[GGA-PBEsol] rhombohedral HfZr2WF12 in R-3m (remark: doubtful: it relaxed to a cell whose proportions differ from the given one's by over 8%): density of states within about 0.4 eV of the Fermi level = 0.570 states/eV per atom
[DFT-LDA] rhombohedral AuVO2 in R-3m, (0001)-layered antiferromagnetic order: density of states within about 0.4 eV of the Fermi level = 0.521 states/eV per atom, largest spin moment on one atom = 0.902 μB
[GGA-PBE] hexagonal BAl3C3 in P6_3/mmc: density of states within about 0.4 eV of the Fermi level = 0.058 states/eV per atom
[r2SCAN+rVV10] monoclinic AuCu3Sn4 in C2, under biaxial strain of +0.5% in the (001) plane: density of states within about 0.4 eV of the Fermi level = 0.314 states/eV per atom
[GGA-PBE] V4GaS8 in F-43m: density of states within about 0.4 eV of the Fermi level = 0.406 states/eV per atom, spin polarisation near the Fermi level = -27.61 %, largest spin moment on one atom = 1.208 μB [measured: V4GaS8 (rhombohedral lacunar spinel, R3m): ordered moment 0.22 μB (for V, 1.5 K, powder neutron diffraction)]
[GGA-PBEsol] monoclinic InCuO in C2/c (remark: doubtful: the average over energy may be far from the value at the Fermi level itself, and can even change the other way): density of states within about 0.4 eV of the Fermi level = 0.223 states/eV per atom
[optB86b-vdW] monoclinic HfMo2N3 in C2/m: density of states within about 0.4 eV of the Fermi level = 0.363 states/eV per atom
[GGA-PBE] Pd3Bi2Se2 in C2/m, +2% biaxial strain in the (010) plane: density of states within about 0.4 eV of the Fermi level = 0.338 states/eV per atom, energy relative to the unstrained cell = 4.065 meV/atom, mean in-plane stress, positive in tension = 1.414 GPa
[AM05] trigonal ordered Sn0.125Ge0.625Si0.25 in P3m1, P3m1 atomic arrangement with 20% mixed pairs: density of states within about 0.4 eV of the Fermi level = 0.109 states/eV per atom
[r2SCAN meta-GGA] Be4TeS7 in F-43m (remark: doubtful): density of states within about 0.4 eV of the Fermi level = 0.459 states/eV per atom
[GGA-PBE] W3ReS6Se2 in P3m1: density of states within about 0.4 eV of the Fermi level = 0.222 states/eV per atom
[GGA-PBEsol] Co3Zn2 in R-3m, spins ferromagnetic: density of states within about 0.4 eV of the Fermi level = 0.949 states/eV per atom, spin polarisation near the Fermi level = -54.85 %, largest spin moment on one atom = 1.541 μB
[DFT-LDA] monoclinic ZrWSn2Se4S4 in C2/m, (100)-plane biaxial strain: +1.5%, cell clamped out of plane (remark: doubtful: the average over energy may be far from the value at the Fermi level itself, and can even change the other way): density of states within about 0.4 eV of the Fermi level = 0.438 states/eV per atom
[GGA-PBE] orthorhombic Co3Ni2Si10 in Immm: density of states within about 0.4 eV of the Fermi level = 0.219 states/eV per atom
[GGA-PBEsol] rhombohedral TaNb2WCo8 in R3m, spin polarisation off: density of states within about 0.4 eV of the Fermi level = 1.573 states/eV per atom
[r2SCAN meta-GGA] Si7C4Ge3 in R3m: density of states within about 0.4 eV of the Fermi level = 0.208 states/eV per atom
[GGA-PBE] Te3MoO12 in Pmm2: density of states within about 0.4 eV of the Fermi level = 0.149 states/eV per atom
[PBE+D3(BJ)] trigonal ordered ZrPtS0.5Se3.5 in P3m1, in the Ti2Pt2SSe7 lattice: density of states within about 0.4 eV of the Fermi level = 0.212 states/eV per atom
[PBE+D3(BJ)] monoclinic NbWMo2S8 in Cm, -1.2% [010] uniaxial strain (remark: doubtful: the average over energy may be far from the value at the Fermi level itself, and can even change the other way): density of states within about 0.4 eV of the Fermi level = 0.242 states/eV per atom
[GGA-PBEsol] RuMo2Pd in P4/mmm, on the lattice of RuFe2Pd: density of states within about 0.4 eV of the Fermi level = 1.287 states/eV per atom
[GGA-PBEsol] TlTe in I4/mcm, +1% biaxial strain in the (100) plane (remark: doubtful): density of states within about 0.4 eV of the Fermi level = 0.284 states/eV per atom
[DFT-LDA] trigonal HfNb2Mo3N6 in P3m1, +3% [1-100] uniaxial strain: density of states within about 0.4 eV of the Fermi level = 0.403 states/eV per atom
[r2SCAN+SOC] trigonal In2Al4As4BiP in P3m1, at p = 6 GPa: density of states within about 0.4 eV of the Fermi level = 0.117 states/eV per atom
[rev-vdW-DF2] monoclinic Ti5Pt3Si8 in Pm: density of states within about 0.4 eV of the Fermi level = 0.508 states/eV per atom